Simulation summary

In3GaN4 (space group P-42m), Pb substituting for In (site 2 of 2), under +0.75% of biaxial strain in the (001) plane, 8.33% Pb
functional: PBEsol
a: 4.900 Å
lattice parameter c: 4.849 Å
mean dopant-site bond length (CN = 4): 2.215 Å
ΔV/V (per-atom volumes): 1.087 %

orthorhombic ZnSnN2 (zinc tin nitride) (space group Pca21), (1 0 0) face, 5.9 Å slab
functional: PBE
CBM depth below vacuum: 4.6 eV

monoclinic PtZn (space group C2/m)
functional: MACE-MPA-0 (machine-learned potential)
cell volume per atom: 15 Å^3/atom
experimental value: PtZn (P4/mmm): volume 14.40 Å³/atom (diffraction)

Ge2N2O, slab cut parallel to the (110) plane, approximately 9 Å thick, with P on the outermost N sites
functional: PBE
CBM depth below vacuum: 5.0 eV

rhombohedral BiSbSe2Te (space group R-3m), isolated sheet, 3-layer slab
functional: SevenNet-0+D3(BJ) (machine-learned potential)
cleavage energy Ecl: 0.5 J m-2

bcc indium (1 1 0), 13.5 Å slab
functional: MS2
WF: 3.9 eV
experimental value: In (phase not stated): work function 4.12 eV (polycrystal or average over low-index faces)

monoclinic TiIrSi2 (0 1 0) (space group P21/m), 8.0 Å slab
functional: PBEsol
WF: 4.8 eV

hexagonal Li3Sb (lithium antimonide) (space group P63/mmc), (11-20) face, 4.6 Å slab
functional: PBE+D3
remark: doubtful: it includes the strain energy of another functional's geometry
surface energy: 0.7 J m-2

monoclinic AlGaO3 (1 0 0), 17.7 Å slab
functional: PBEsol
average nearest-neighbor distance: 1.809 Å
vertical distance between the film's topmost and bottommost nuclei: 15.75 Å
minimum atomic pair distance r_min: 1.759 Å

3R graphite (carbon)
functional: rev-vdW-DF2
a: 2.466 Å
lattice parameter c: 9.981 Å
experimental value: a = 2.461, c = 10.061 Å (graphite β, rhombohedral, hexagonal axes)

Ir3Ge7-type molybdenum antimonide, As on the Sb site (4-fold site), 3.57% As doping
functional: PBE
a: 9.636 Å
mean dopant-site bond length (CN = 4): 2.768 Å
ΔV/V (per-atom volumes): -0.688 %

trigonal ordered HgSe0.5Te0.5 (11-20) (space group P3m1), 9.1 Å slab
functional: HSE06
theoretical Eg (direct): 1.333 eV

monoclinic MoReS4 (space group Pm), isolated sheet, 3-layer slab
functional: PBE+D3(BJ)
cleavage energy Ecl: 0.6 J m-2

tetragonal NbNiAl2 (1 0 0) (space group I-4m2), 7.6 Å slab
functional: PBE
average nearest-neighbor distance: 2.532 Å
vertical distance between the film's topmost and bottommost nuclei: 6.133 Å
minimum atomic pair distance r_min: 2.443 Å

monoclinic NbWSe4 (space group Cm)
functional: vdW-DF-cx
density of states within about 0.2 eV of the Fermi energy: 0.500 states/eV per atom

RbReN2F2 (space group C2/c)
functional: PBEsol
cell volume per atom: 17 Å^3/atom